Calculated properties

1. Sn2PbSi (Pmm2), -0.75% biaxial strain in the (001) plane: DFT (LDA) (remark: doubtful) density of states within about 0.2 eV of the Fermi level 0.053 states/eV per atom
2. NiPS3 (C2/m), +2% uniaxial strain along [100]: PBE+D3(BJ) (remark: not the ground state) density of states within about 0.2 eV of the Fermi level 0.287 states/eV per atom, spin polarisation near the Fermi level -2.90 %, largest spin moment on one atom 1.189 μB, energy relative to the unstrained cell 2.740 meV/atom, uniaxial stress, positive in tension 2.537 GPa [experimental value: unstrained NiPS3 (monoclinic layered honeycomb, C2/m): ordered moment 1.05 μB (for Ni, quoted from earlier experiment)]
3. SiGa (I-4m2): DFT (PBEsol) density of states within about 0.2 eV of the Fermi level 0.417 states/eV per atom, mean Fermi velocity 11.83 10⁵ m/s
4. ZrWS3Te (P3m1): AM05 density of states within about 0.2 eV of the Fermi level 0.609 states/eV per atom
5. ordered Hf0.4Ti0.6N (Immm), +1.6% biaxial strain in the (001) plane, other dimensions held: DFT (r2SCAN) density of states within about 0.2 eV of the Fermi level 0.397 states/eV per atom, energy relative to the unstrained cell 10.48 meV/atom, mean in-plane stress, positive in tension 9.885 GPa
6. TiNbGe2 (Cmmm), at 5 GPa: DFT (PBEsol) density of states within about 0.2 eV of the Fermi level 0.521 states/eV per atom, mean Fermi velocity 4.235 10⁵ m/s
7. Sn2Si (Imma), +1% uniaxial strain along [010]: DFT (PBE) density of states within about 0.2 eV of the Fermi level 0.110 states/eV per atom, energy relative to the unstrained cell 0.586 meV/atom, uniaxial stress, positive in tension 0.661 GPa
8. Sr2HfNbO6 (P4/mmm): DFT (r2SCAN) density of states within about 0.2 eV of the Fermi level 0.256 states/eV per atom